DFT results

rhombohedral B4N3P (R-3m, #166) (+1.5% shear, axes [1-100] and [11-20]) was studied in GFN1-xTB (tight binding) (remark: doubtful), where its hole mass (harmonic mean over directions) equals 5.507 m_e.

Within rSCAN, Sr2ZrSnO6 (I4/m) (+2.25% biaxial strain in the (001) plane, other dimensions held) is found to have a calculated band gap of 4.36 eV.

orthorhombic W2TaAg (Cmm2, #35) was studied in PET-OMat-S (machine-learned potential), where its lowest optical phonon at the zone centre (negative if imaginary) equals 26.00 cm⁻¹.

Within MACE-MPA-0 (machine-learned potential), AlSb is found to have a shear modulus (Hill average) of 25.01 GPa, a Young's modulus (Hill average) of 64.94 GPa, an elastic constant C11 of 76.29 GPa, an elastic constant C12 of 42.37 GPa, an elastic constant C44 of 32.45 GPa and a Poisson's ratio (Hill average) of 0.298. As measured, it has a shear modulus of 31.9 GPa, a Young's modulus of 79.4 GPa (zincblende, isotropic polycrystal average), a C11 of 89.4 GPa (300 K), a C12 of 44.27 GPa (single crystal, 300 K), a C44 of 41.5 GPa (300 K) and a Poisson's ratio of 0.268 (isotropic average of measured elastic constants).

Within rev-vdW-DF2, trigonal ordered AlTe0.5Se0.5 (P3m1, #156) is found to have a mean electron mass of 0.50 m_e.

Within HSE06, tetragonal ScFeLa2O6 (P4/mmm, #123) (external pressure of 20 GPa) is found to have a calculated band gap of 0.00 eV.

Within PBE, TiS (P63/mmc) is found to have a density of 4.466 g/cm³, a mean distance to the nearest neighbour of 2.480 Å, a lattice constant a of 3.257 Å, a lattice constant c of 6.468 Å and a shortest distance from Ti to another atom of 2.480 Å. Experiment gives TiS (P63/mmc) a density of 4.46 g/cm³ (hexagonal, theoretical density) and a = 3.299, c = 6.38 Å (diffraction).

Within PBE, rhombohedral Ge2HfN4 (R3m, #160) is found to have an energy of formation of -0.35 eV/atom.

Within PBEsol, trigonal Al6Cu2AgCo (P3m1, #156) (+6.75% shear, axes [1-100] and [11-20]) is found to have a mean distance to the nearest neighbour of 2.408 Å, a shortest distance from Al to its first shell of neighbours of 2.348 Å and a longest distance from Al to its first shell of neighbours of 3.148 Å.

defect chalcopyrite Ga2CdTe4 (I-4, #82) (uniaxial strain ∥ [001]: -1.5%) was studied in PBE, where its mean transverse strain equals 0.583 %.

LaYO3 (P3m1) was studied in PBE (remark: without LO-TO splitting), where its top optical phonon equals 479 cm-1.

orthorhombic FeSe (Cmme, #67) (biaxial ε∥ = +0.5%, (001) plane) was studied in r²SCAN, where its density of states within about 0.4 eV of the Fermi level equals 0.349 states/eV per atom and its largest spin moment on one atom equals 2.703 μB.

Within LDA (VWN), LiGaBr4 (Cmmm) is found to have a hole mass (harmonic mean over directions) of 1.035 m_e.

ZrCoH3 (Cmcm) (+1.5% biaxial strain in the (001) plane) was studied in PBEsol, where its density of states within about 0.2 eV of the Fermi level equals 0.480 states/eV per atom, its spin polarisation near the Fermi level equals 2.80 % and its largest spin moment on one atom equals 0.334 μB.

rhombohedral Mg3PbS4 (R3m, #160) (external pressure of 1 GPa) was studied in MACE-MPA-0 (machine-learned potential), where its volume equals 25.5 Å³/atom.

Within HSE06, Hf2ZrTiO8 (I-4) (-2.4% biaxial strain in the (100) plane) is found to have a calculated smallest direct gap of 5.254 eV.